DFT results

[r2SCAN meta-GGA] W₇Ta [Im3̄m]: lowest optical-branch frequency at the BZ center (negative for an imaginary mode) = 139.4 cm^-1, mean free path le of conduction electrons at 300 K = 24.53 nm
[revTPSS] B2 AuZn [Pm-3m]: near-Fermi-level density of states (DOS, window half-width ≈ 0.2 eV) = 0.231 states/eV per atom, average electron speed at the Fermi level = 14.84 10⁵ m/s, Drude plasma energy ħω_p averaged over directions = 9.497 eV, mean ρ0 × λ over crystal directions = 8.188 10⁻¹⁶ Ω m²
[DFT (PBEsol)] C15 Mo₂Zr: near-Fermi-level density of states (DOS, window half-width ≈ 0.2 eV) = 0.531 states/eV per atom, Drude plasma energy ħω_p averaged over directions = 5.129 eV, mean ρ0 × λ over crystal directions = 11.40 10⁻¹⁶ Ω m²
[DFT (PBEsol)] HfSiC₂ [P3m1]: direction-averaged hole mass mh (harmonic mean) = 0.922 m_0, modulus of rigidity (Hill average) = 62.58 GPa, Young's modulus (Voigt–Reuss–Hill average) = 167.5 GPa, second-order elastic constant C11 = 288.7 GPa, second-order elastic constant C12 = 103.0 GPa
[SCAN] W₂Nb [I4/mmm]: volume = 16.3 A^3/atom
[DFT (PBEsol)] calcite (CaCO₃), [0001] axis strained uniaxially by -1.5% (remark: without LO-TO splitting): ω_max(Γ) = 1434 cm^-1 [expt.: CaCO3 (calcite, R-3c): highest zone-centre phonon = 1440 cm⁻¹ (powder, film, micro-Raman)]
[DFT (PBE)] ZrTaC2 [P4/mmm]: volume = 12.0 A^3/atom
[SCAN] InAl₂N₃ [P3̄m1]: calculated direct gap Eg,dir = 3.454 eV
[PET-OMAD-S (machine-learned potential)] rock-salt ZrC [Fm-3m], at 3 GPa: volume = 12.6 A^3/atom [expt.: ZrC (Fm-3m) at ambient pressure: volume = 12.98 Å³/atom (298 K, diffraction)]
[SevenNet-0 (machine-learned potential)] YInScN₃ [P3m1]: lowest optical-branch frequency at the BZ center (negative for an imaginary mode) = 101.5 cm^-1
[DFT (PBE)] Nb₂ZrB₆ [R3̄m]: volume = 9.6 A^3/atom
[r2SCAN meta-GGA] MoNb₃N₄ [P6̄m2]: bulk modulus B0 = 339 GPa
[HSE06@PBE] 2H-MoSSe: calculated direct gap Eg,dir = 2.039 eV
[DFT (PBE)] hexagonal WC, +2.25% equibiaxial strain in (101̄0): volume = 10.9 A^3/atom [expt.: unstrained WC (P-6m2): volume = 10.38 Å³/atom (300 K, diffraction)]
[DFT (PBEsol)] SnCuNi [I4mm], keeping the NiCuAl lattice: near-Fermi-level density of states (DOS, window half-width ≈ 0.2 eV) = 0.326 states/eV per atom, average electron speed at the Fermi level = 7.191 10⁵ m/s, Drude plasma energy ħω_p averaged over directions = 6.566 eV, ab-plane unscreened plasma frequency = 6.993 eV, intraband plasma energy for polarisation parallel to the c axis = 5.617 eV, mean ρ0 × λ over crystal directions = 9.214 10⁻¹⁶ Ω m²
[SCAN] CuMgO₂ [P4̄m2]: highest spin magnetic moment among all atomic sites = 0.673 μB